{"formula": "alpha-Ti(0001) slab", "case": "11.3 Å thin film", "xc": "LDA", "theoretical band gap [eV]": 0.00, "observed": "bulk Ti (P63/mmc): band gap = 0 eV (a metal, no gap)"}
{"formula": "Hf3Ti5Si8", "sg": "#6", "case": "aluminum at the silicon position (site 8 of 8), dopant: Al, 6.25%", "xc": "PBEsol", "unit-cell edge length a [Å]": 8.321, "lattice parameter b [Å]": 3.680, "lattice parameter c [Å]": 8.365, "average bond length at the dopant site (9 nearest neighbors) [Å]": 2.651, "lattice volume change on a per-atom basis [%]": 0.754}
{"formula": "HfPN3", "sg": "Amm2", "case": "As substituting for P, 1 in 6", "xc": "LDA", "remark": "doubtful: it includes the strain energy of another functional's geometry", "substitutional energy [eV]": 2.58}
{"formula": "Ge2PBr", "sg": "#31", "case": "two-dimensional structure, 2 monolayers", "xc": "LDA", "EA [eV]": 4.50}
{"formula": "Cu3AsSe4", "sg": "#42", "xc": "PW91", "theoretical band gap [eV]": 0.00, "observed": "Cu3AsSe4 (I-42m): band gap = 0.88 eV (298 K)"}
{"formula": "MoGeSi(010) slab", "sg": "#65", "case": "8.1 Å thin film", "xc": "PBEsol", "remark": "doubtful: it includes the strain energy of another functional's geometry", "surface formation energy [J/m^2]": 1.95}
{"formula": "Sb2SSeTe", "sg": "#6", "xc": "PBEsol+D3(BJ)", "remark": "doubtful: it includes the strain energy of another functional's geometry", "E_form [eV atom⁻¹]": -0.24}
{"formula": "ThCd3(0001) slab", "sg": "#194", "case": "4.9 Å thin film", "xc": "r2SCAN", "average nearest-neighbour interatomic distance [Å]": 3.065, "slab thickness between the outermost nuclei [Å]": 2.985, "smallest interatomic separation [Å]": 3.028}
{"formula": "RhCo(11-20) slab", "sg": "#187", "case": "5.3 Å thin film", "xc": "PBE", "average nearest-neighbour interatomic distance [Å]": 2.472, "slab thickness between the outermost nuclei [Å]": 4.032, "smallest interatomic separation [Å]": 2.420}
{"formula": "Ti3Cr3S", "sg": "Cm", "xc": "PET-OMat-S (machine-learned potential)", "atomic volume [A^3/atom]": 14.1}
{"formula": "RuCoSi2(100) slab", "sg": "#4", "case": "4.6 Å thin film", "xc": "PBEsol", "DOS within ~0.2 eV of E_F [states/eV per atom]": 0.951, "spin polarisation near the Fermi level [%]": -8.01, "largest local magnetic moment (spin contribution) [μB]": 0.092}
{"formula": "Si4Sn3Ge", "sg": "#215", "xc": "r2SCAN", "Hill-averaged shear modulus G_H [GPa]": 45.81, "VRH Young's modulus [GPa]": 112.0, "ω_max(Γ) of the simulation cell [cm^-1]": 366.4, "mixing energy relative to SiGe and SiSn in the F-43m structure [meV/atom]": 27.43, "Poisson's ratio (Hill)": 0.223, "Vickers hardness (empirical model) [GPa]": 6.917}
{"formula": "ZnGeN2(11-20) slab", "sg": "#160", "case": "9.6 Å thin film", "xc": "PBE", "ionization potential (IP) [eV]": 5.29}
{"formula": "In2AsSb", "sg": "P4mm", "case": "Te substituting for As (site 1 of 4), 1 in 8", "xc": "PBE", "substitutional energy [eV]": 0.05}
{"formula": "Cu2Sb-type MnAlGe(001) slab", "case": "17.5 Å thin film", "xc": "LDA", "WF [eV]": 4.75}
{"formula": "HfZrS3Se", "sg": "#8", "xc": "PBE+D3(BJ)", "reciprocal of the direction-averaged inverse hole effective mass [m₀]": 0.553}